Calculated properties

AuNbZr₂ (space group P4/mmm, #123), (110) surface, 9.7-Å-thick slab; DFT (PBEsol); computed VBM–CBM gap: 0.00 eV
Al₂Ti₆C (space group Fm3̄m, #225); DFT-LDA; computed VBM–CBM gap: 0.00 eV
ilmenite NiTiO3 (space group R-3), (11-20) surface, 7.5 Å film; HISS (remark: not the ground state); computed VBM–CBM gap: 4.40 eV
KNaSmTaO5 (space group P4/nmm), (100) surface, 5.7 Å film; DFT (PBEsol); computed VBM–CBM gap: 0.00 eV
perovskite TiMnO₃, (100) surface, 10.6-Å-thick slab; SOGGA (remark: not the ground state; doubtful: the cells may differ in a second way, such as a distortion that only some of them made, so their differences needn't come from the stated change); computed VBM–CBM gap: 1.01 eV
ZnBe₂Se₃ (space group Cc, #9), (010) surface, 5.6-Å-thick slab; BEEF-vdW; computed VBM–CBM gap: 2.29 eV
MoSSe (space group Pmma, #51), two-dimensional structure, layer count 2; HSE06+D3; computed VBM–CBM gap: 1.83 eV; vs measured: MoSSe (Janus 1H monolayer, P3m1): optical gap 1.75 eV (monolayer, 77 K, photoluminescence)
CdI₂ (space group P3̄m1, #164); rev-vdW-DF2; computed VBM–CBM gap: 2.19 eV; vs measured: CdI2 (phase not stated): band gap 3.1 eV (bulk)
InPtRhHf, (100)-oriented film, ca. 8 Å thick; HSE06 hybrid DFT; computed VBM–CBM gap: 0.00 eV
Al₂CuNiLa (space group P4/nmm, #129), (100) surface, 10.6-Å-thick slab; DFT (PBEsol); computed VBM–CBM gap: 0.00 eV
Sn₂Ca, (101̄0)-oriented film, approximately 12 Å thick, with Ge on the outermost Sn sites; HSEsol; computed VBM–CBM gap: 0.00 eV
In₅AgMg₄ (space group P4/mmm, #123), (110) surface, 9.1-Å-thick slab; HSE03; computed VBM–CBM gap: 0.00 eV
Ta3Mo (space group C2/m), (100) surface, 9.2 Å film; DFT (PBEsol); computed VBM–CBM gap: 0.00 eV
δ-Al₃Pd₂, (101̄0) surface, 14.6-Å-thick slab; HSE06 hybrid DFT; computed VBM–CBM gap: 0.00 eV
Mg3Ir2PdIn3 (space group P-62m), (10-10) surface, 13.3 Å film; HSE06 hybrid DFT; computed VBM–CBM gap: 0.00 eV
RhIr (space group Pmmn, #59), (110) surface, 8.8-Å-thick slab; HSE06 hybrid DFT; computed VBM–CBM gap: 0.00 eV
Bi₂Rh₂Y (space group Pmmn, #59), (010) surface, 9.5-Å-thick slab; DFT (PBEsol); computed VBM–CBM gap: 0.00 eV
MoTa₃N₄ (space group P2/m, #10), (110) surface, 5.0-Å-thick slab; HISS; computed VBM–CBM gap: 0.00 eV
Tl₅ScS₄ (space group C2/m, #12), two-dimensional structure, 1-layer-thick film; HSE06 hybrid DFT; computed VBM–CBM gap: 1.04 eV
In₃P₂As (space group Pmn2₁, #31), (100) surface, 8.4-Å-thick slab; HSE06 hybrid DFT; computed VBM–CBM gap: 1.79 eV
InZr₂N (space group Cmcm, #63), (001) surface, 9.2-Å-thick slab; HSEsol; computed VBM–CBM gap: 0.00 eV
ordered Sr₀.₈Ca₀.₂O (space group I4/m, #87), (001) surface, 10.1-Å-thick slab; WC (remark: doubtful); computed VBM–CBM gap: 3.26 eV
ZrRb₂Br₆, (111)-oriented film, slab thickness of about 12 Å, indexed in the ordered cell, Rb atoms nearest the surface replaced with K; HSE06 hybrid DFT; computed VBM–CBM gap: 3.94 eV
AgLaSrSe₃ (space group P2₁/m, #11), (100) surface, 15.3-Å-thick slab; HSE06 hybrid DFT; computed VBM–CBM gap: 2.05 eV
CdGeBr₄ (space group C2/m, #12), two-dimensional structure, 1-layer-thick film; GW (G0W0 from r2SCAN); computed VBM–CBM gap: 4.89 eV
Al₄Mo₃ (space group I4/mmm, #139); MS-PBEl; computed VBM–CBM gap: 0.00 eV
InNi₂Mg (space group P6₃/mmc, #194), (101̄0) surface, 3.7-Å-thick slab; HSE06 hybrid DFT; computed VBM–CBM gap: 0.00 eV
NiCaSiGe₂ (space group I4mm, #107), (100) surface, 6.3-Å-thick slab; HSE06 hybrid DFT; computed VBM–CBM gap: 0.00 eV
AlHf₆N (space group R3̄, #148); DFT (PBEsol); computed VBM–CBM gap: 0.00 eV
ZnTa₂BrCl₅ (space group Cm, #8); vdW-DF2; computed VBM–CBM gap: 0.00 eV
Ni₂PdPt₂Fe₅ (space group Pmmm, #47), (110) surface, 4.3-Å-thick slab; r2SCAN meta-GGA; computed VBM–CBM gap: 0.00 eV
CuAg₉ (space group P4/m, #83), (101) surface, 6.8-Å-thick slab; r2SCAN meta-GGA; computed VBM–CBM gap: 0.00 eV